Hg₅MgSe₄Te₂ (No. 156) | DFT-PBEsol | formation energy per atom: -0.32 eV/atom
Mg₃P₂ (No. 164) | DFT-PBEsol | electron effective mass: 0.33 m_e
ordered Sn₀.₇₅Ge₀.₂₅O₂ (No. 148) | SOGGA | cell volume per atom: 10.5 Å3/atom
PbNiCa (No. 129) | PET-OMat-S (machine-learned potential) (remark: without LO-TO splitting) | highest optical phonon frequency at Γ: 171 cm-1
PdTi₆Sb₂ (No. 189) | DFT-PBEsol (remark: without LO-TO splitting) | highest optical phonon frequency at Γ: 287 cm-1
Mg₂Cs₂AsSb (No. 99) | PET-MAD-S 1.6 (machine-learned potential) | cell volume per atom: 33.4 Å3/atom
CdIn2SiO6 (R3), on the lattice of ZnIn2SiO6 | DFT-r2SCAN | static dielectric constant κ: 11.4
YIn₂Sc₃N₆ (No. 164) | r2SCAN+rVV10 | cell volume per atom: 12.2 Å3/atom
zinc-blende ZnSe (F-43m), +1.5% uniaxial strain along [111] | PBEsol+U | strain energy per atom: 1.226 meV atom⁻¹ | stress along the uniaxial loading direction (positive for tension): 1.445 GPa
InSc₂S (No. 166) | DFT-r2SCAN | cell volume per atom: 20.9 Å3/atom
CaKAt₃ (No. 194) | DFT-PBEsol | lowest zone-center optical phonon frequency (negative if imaginary): -34.75 cm-1 | mean electronic dielectric constant ε∞: 4.030 | n∞ (orientational average): 2.008 | birefringence Δn (ne − no): -0.023
Ga₃GeSe₂ (No. 71) | r2SCAN-L | cell volume per atom: 20.2 Å3/atom
GaAg₂SrGe (No. 107) | DFT-HSE06 (remark: without LO-TO splitting) | highest optical phonon frequency at Γ: 203 cm-1
rhombohedral LaAlO3 (R-3c), +0.8% biaxial strain in the (10-10) plane | PET-MAD-S 1.6 (machine-learned potential) | average κL at 300 K: 9.031 W/(m·K) | lattice thermal conductivity perpendicular to the c axis at 300 K: 8.611 W/(m·K) | lattice contribution to the c-axis thermal conductivity at 300 K: 9.871 W/(m·K) | directionally averaged lattice thermal conductivity at 300 K without isotope scattering: 9.039 W/(m·K); vs observed: unstrained LaAlO3 (R-3c): thermal conductivity 9 W/(m K) (295 K), thermal conductivity 11.5 W/(m K) (295 K, dc heated bar), thermal conductivity 0.32 W/(cm K) (single crystal, substrate at superconducting YBCO bolometer operating temperature)
ZnPtSr₂ (No. 160) | optB86b-vdW | calculated VBM–CBM gap: 0.00 eV
VSe (P63/mmc) | DFT-r2SCAN (remark: not the ground state; without LO-TO splitting) | highest optical phonon frequency at Γ: 254 cm-1